Calculated properties

According to GGA-PBEsol, orthorhombic Hf$_3$O$_8$W [Pmmm] (+3% (001) biaxial strain) has a longest distance from O to its first shell of neighbours of 2.703 Å and a strain normal to the (001) plane of -2.941 %. According to r²SCAN, hexagonal MoRu$_3$ [P6$_3$/mmc] has a volume of 14.0 Å³/atom. At the PBE+rVV10L level, ZrPtS4 [P2/m] (-2% biaxial strain in the (100) plane) shows a hole mass (harmonic mean over directions) of 0.529 m_e. According to WC, tetragonal BiCa$_4$Sn [P4mm] has a density of states within about 0.2 eV of the Fermi level of 0.753 states/eV per atom. According to GGA-PBE, wurtzite zinc monosulfide [P6$_3$mc] ((0001) biaxial strain, ε$_∥$ = +2.4%, ε$_⊥$ = 0) has a mean distance to the nearest neighbour of 2.386 Å, a shortest distance from Zn to its first shell of neighbours of 2.386 Å and a longest distance from Zn to its first shell of neighbours of 2.400 Å. At the PBEsol+D3 level, hexagonal ordered InTe$_{0.5}$Se$_{0.5}$ [P$\bar{6}$m2] (+4.5% (0001) biaxial strain) shows a computed band gap of 0.00 eV. According to HSEsol, ScGaS3 [P3m1] (at 1.5 GPa) has a computed band gap of 2.37 eV. According to GGA-PBEsol, NbTaW2 [P4/mmm] has a volume of 16.5 Å³/atom. According to GGA-PBE, orthorhombic O$_4$TiV [Imm2] has a volume of 11.4 Å³/atom. At the MACE-MPA-0+D3(BJ) (machine-learned potential) level, In3GaAs2Bi2 [P-4m2] shows a formation energy of -0.03 eV/atom. According to GW (G₀W₀@PBE), trigonal ordered Sc$_{0.25}$Al$_{0.75}$N [P3m1] (under 8 GPa pressure) has a computed band gap of 4.45 eV. According to GGA-PBE, cubic ordered AlAs$_{0.5}$Sb$_{0.5}$ [F$\bar{4}$3m] (-1.5% (001) biaxial strain) has a computed band gap of 0.48 eV. According to rSCAN, cubic hafnium dodecaboride [Fm$\bar{3}$m] has a formation energy of -0.21 eV/atom. In the lab, SnSb (Fm-3m) shows a volume of 28.79 Å³/atom (diffraction). At the r²SCAN level, hexagonal tin antimonide [P6/mmm] shows a volume of 28.2 Å³/atom. In experiments on unstrained Ba4OSb2 (I4/mmm), the volume is 33.55 Å³/atom (diffraction). According to GGA-PBE, anti-Ruddlesden-Popper Ba$_4$OSb$_2$ [I4/mmm] (ε_[110] = -1.5%, uniaxial) has a volume of 36.5 Å³/atom. According to GGA-PBE, a free-standing 2D crystal of CaH$_4$O$_4$Zn has an electron effective mass of 0.61 m_e. According to SevenNet-0 (machine-learned potential), cubic Cr$_4$FeMnS$_8$ [F$\bar{4}$3m] (remark: not the ground state) has a bulk modulus of 44 GPa. At the PET-OMat-S (machine-learned potential) level, cubic CrGa$_2$O$_4$ [Fd$\bar{3}$m] (remark: not the ground state) shows a lowest optical phonon at the zone centre (negative if imaginary) of 125.6 cm⁻¹. According to GGA-PBE, tetragonal Ba$_2$O$_6$RuTa [P4/mmm] has a volume of 13.8 Å³/atom. According to r²SCAN, monoclinic As$_3$Ga$_2$In$_4$P$_3$ [Cm] (ε_[001] = +1%, uniaxial) has a volume of 25.2 Å³/atom. At the GGA-PBE level, trigonal Al$_3$As$_6$BGa$_2$ [P3m1] shows a volume of 22.1 Å³/atom. According to PBE0, trigonal Al$_3$BGa$_5$N$_{12}$Sc$_3$ [P31m] (-2% (10$\bar{1}$0) biaxial strain) has a computed smallest direct gap of 4.219 eV. At the rigid-ion Morse (force field) level, monoclinic ordered Ge$_{0.25}$Si$_{0.75}$O$_2$ [C2] (+1.6% (001) biaxial strain) shows an energy relative to the unstrained cell of 0.804 meV/atom and a mean in-plane stress, positive in tension of 0.497 GPa. According to PET-OMat-S (machine-learned potential), tetragonal Al$_2$GaInN$_4$ [P$\bar{4}$2m] has a formation energy of -0.79 eV/atom.